[PBE+rVV10L] ordered Hf0.5Zr0.5Si0.5Ge0.5O4 in I-4m2, no. 119, biaxially strained by +3.6% in the (001) plane: computed bandgap energy = 4.38 eV
[SevenNet-l3i5 (machine-learned potential)] LaBiFe2O6 in R32 (remark: without LO-TO splitting): highest optical phonon frequency at Γ = 626 1/cm
[r²SCAN] palladium silicide PdSi in Pm-3m, no. 221: mean density of states in a window of roughly ±0.2 eV centred on EF = 0.320 states/eV per atom, average Fermi velocity = 9.764 10⁵ m/s
[LDA+U] lithium tantalum vanadium oxide Li2TaVO6 in R-3, no. 148: computed bandgap energy = 1.55 eV
[GGA-PBE] intermetallic Ru4Co in P-3m1, no. 164: net magnetization = 0.29 μB per atom
[LDA] SnGe3HfSiN8 in Pm: computed direct band gap = 1.437 eV
[GW (G0W0 from PBE)] 2H-MoTe2, under biaxial strain of +2% in the (0001) plane, other dimensions fixed: computed bandgap energy = 0.94 eV; vs measured: unstrained MoTe2 (P63/mmc): band gap = 0.94 eV (room-temperature photoluminescence)
[LDA] SbB2N3 in C2/m, no. 12: directionally averaged hole effective mass (harmonic mean) = 0.941 m0
[GGA-PBEsol] SnSSe, 2D slab, +2.4% in-plane biaxial strain (remark: doubtful): electron affinity (EA) = 5.22 eV
[GGA-PBE] magnesium cadmium copper oxide Mg2CdCu3O6 in P3m1, no. 156: density = 6.007 g/cm^3, mean NN distance = 2.150 angstrom, lattice constant a = 3.081 angstrom, c-axis lattice parameter = 15.05 angstrom, average distance from the Cu site to its 6 nearest neighbors = 2.154 angstrom
[GW (G0W0 from PBE)] tetragonal PbTiO3: computed bandgap energy = 3.23 eV
[GGA-PBEsol] SnSi6C7 in R3m, no. 160, under biaxial strain of +2% in the (0001) plane, other dimensions fixed: electron effective mass m* = 0.39 m0
[PW91] intermetallic Ru3Co2Ni in P-3m1, no. 164: net magnetization = 0.54 μB per atom
[LDA] LiScN2Cl2 in P21/c (remark: doubtful: it includes the strain energy of another functional's geometry): formation energy per atom = -1.33 eV per atom
[r2SCAN+rVV10] MoCrS4 in P-6m2 (remark: doubtful: the gap is so narrow that the bands may be inverted): electron effective mass m* = 1.16 m0
[SevenNet-l3i5 (machine-learned potential)] CoVAsO6 in Cc, no. 9: lowest zone-center optical phonon frequency (negative if imaginary) = 61.33 1/cm
[HSE03] lead iron titanium oxide PbFe2TiO6 in R3, no. 146: net magnetization = 0.00 μB per atom
[r²SCAN] ZnSnO2 in Pm, at 4 GPa: lattice constant a = 4.691 angstrom, cell length b = 3.284 angstrom, c-axis lattice parameter = 10.91 angstrom, density = 6.415 g/cm^3, mean NN distance = 2.049 angstrom, d_min(Sn–first shell) = 2.074 angstrom
[LDA] BP in P63/mmc, no. 194: elastic stiffness constant C44 = 7.64 GPa, polycrystalline Poisson's ratio ν (Hill average) = 0.233; vs measured: BP (F-43m): Poisson's ratio = 0.19
[PBEsol+U] InGaZnO4 in R3m: computed bandgap energy = 1.50 eV; vs measured: InGaZnO4 (phase not stated): band gap = 3.4 eV
[MACE-MPA-0 (machine-learned potential)] tantalum ruthenium selenide TaRuSe4 in P21/c, no. 14: mean atomic volume = 19.8 Å^3/atom
[revPBE] lithium iron fluoride LiFeF3 in P213, no. 198: net magnetization = 0.80 μB per atom
[revPBE] intermetallic PtCu5 in P-3m1, no. 164: mean density of states in a window of roughly ±0.2 eV centred on EF = 0.329 states/eV per atom
[CHGNet 0.3.0 (machine-learned potential)] iron boride FeB2 in P6/mmm, no. 191, under uniaxial strain of +1.2% in the [0001] direction: energy relative to the unstrained structure = 0.577 meV per atom, σ (uniaxial, tension positive) = 1.044 GPa